r²SCAN predicts that O3-type sodium chromium disulfide [R-3m, rhombohedral] has a V/N of 17.9 Å3/atom. Experimentally, it has a volume of 17.67 Å³/atom (4 K, diffraction).
r²SCAN predicts that Mg4Nb2O9 [P-3c1] (remark: without LO-TO splitting) has a highest optical phonon frequency at Γ of 807 cm⁻¹.
HSE predicts that ThBr2Cl2 [C2/m] has a calculated band gap E_g of 4.86 eV.
r²SCAN predicts that Nb2O3BrCl3 [Pna21, orthorhombic] (non-spin-polarized) has a V/N of 25.0 Å3/atom.
a learned potential, at 300 K with vibrations, on a structure that the potential relaxed and DFT didn't predicts that LaPt3P [P4/nmm, tetragonal] has a V(300 K) from an ML potential including phonons of 18.14 Å3/atom.
r²SCAN predicts that Tl2Pb2O3 [I213] has a V/N of 28.3 Å3/atom.
r²SCAN+rVV10 predicts that LaLuSe3 [Cmcm, orthorhombic] has a density of 6.94 g/cm3, a formation energy with respect to competing phases of -10 meV/atom and a cohesive energy per atom of 5.63 eV per atom.
r²SCAN predicts that LiBaNiGe [Cmcm, orthorhombic] has a V/N of 28.0 Å3/atom.